DFT results

Formula  Space group  experimental value  Method  Debye temperature (elastic) [K]
ordered Rb₀.₇₅Na₀.₂₅I₂  Cm  -  PBEsol  73.39
InGaAl2Sb4  C2/m  -  MACE-MPA-0 (machine-learned potential)  209.6
TiSi2C3  P63mc  -  PBEsol  725.9
SSeSnZn  P2/m  -  PET-OMAD-S (machine-learned potential)  232.0
IrRbS₂  R3̄m  -  PBEsol  305.2
As₂LaPd₂  Fmmm  As2LaPd2 (I4/mmm): Debye temperature 261 K (calorimetric, low-temperature specific heat)  PET-OMAD-S (machine-learned potential)  241.5
CaCdH₆Ru  Cm  -  PBEsol  451.2
AsCdSb  P3m1  -  rev-vdW-DF2  189.3
Ag₂Na₄ORb₂S₃  Pm  -  HSE06  147.7
CsTaOBrF3  P1  -  HSE06+D3(BJ)  146.9
CdCl₆K₂Sn  R3̄  -  PBEsol  179.5
AsBi₂SbSr₄Zn₂  Cm  -  PBEsol  203.8
Ta2Pb  I4/mmm  -  optB88-vdW  255.8
GeIn₂MgO₆  R3  -  PBEsol  528.4
CoInSb  F4̄3m  -  PBEsol  269.4
CaCdCs₂P₂  P4̄m2  -  PBEsol  201.1
Al₂SiTi  I4̄m2  -  PBEsol  690.7
Nb5Pt  Cmmm  -  r²SCAN  330.9
AlGa₃P₃Sb  Amm2  -  PBEsol  373.6
BaPbPtO3  C2/m  -  PBEsol  243.9
SrMgTl2Cl6  R-3  -  PBEsol  154.8
GaLaPdSn  R3m  -  PBEsol  249.3
KN₂Ta  I4̄2d  -  PBEsol  283.2
AsIn₃PSb  Cm  -  SevenNet-0 (machine-learned potential)  175.8